{"formula": "antifluorite dilithium selenide", "lab value": "volume = 18.05 Å³/atom (diffraction)", "xc": "SCAN", "V/N [Å^3/atom]": 18}